First-principles data

GGA-PBE gives rock-salt ZrC [Fm-3m] a cell volume per atom of 13.1 Å^3/atom. When it is measured, the volume is 12.98 Å³/atom (298 K, diffraction).
GGA-PBEsol predicts that Hf3ZrNbC3N2 [Imm2] has a cell volume per atom of 11.7 Å^3/atom.
Vashishta (force field) predicts that low cristobalite (silica) has a cell volume per atom of 13.5 Å^3/atom. Experimentally, it has a volume of 14.11 Å³/atom (10 K, diffraction).
PBE+D3(BJ) gives Sn3S2Se3Te [Cm] a cell volume per atom of 25.8 Å^3/atom.
PET-OMAD-S (machine-learned potential) predicts that Zr2Ti2NbN5 [Immm] has a cell volume per atom of 10.6 Å^3/atom.
MACE-MPA-0 (machine-learned potential) gives Mo6C5 [C2/m] a cell volume per atom of 11.4 Å^3/atom.
MACE-MPA-0 (machine-learned potential) gives Cs4Bi2AsCl3 [Cm] a cell volume per atom of 49.1 Å^3/atom.
PBE+D3(BJ)+U predicts that ordered Mg0.5Zn0.5S0.5Se0.5 [P3m1] has a cell volume per atom of 22.2 Å^3/atom.
PET-OMat-S (machine-learned potential) gives Co4Ni2PtCu5 [Pmm2] a cell volume per atom of 11.7 Å^3/atom.
MACE-MPA-0 (machine-learned potential) predicts that lanthanum tantalate [P2/c] has a cell volume per atom of 14.1 Å^3/atom. As measured, LaTaO4 (Cmc21) has a volume of 13.70 Å³/atom (diffraction).
PBE+D3 gives BiSbTe3 [C2/m] a cell volume per atom of 34.0 Å^3/atom.
PBE+D3(BJ) gives ordered Al0.625Ga0.375Te0.375Se0.375S0.25 [Pm] a cell volume per atom of 25.8 Å^3/atom.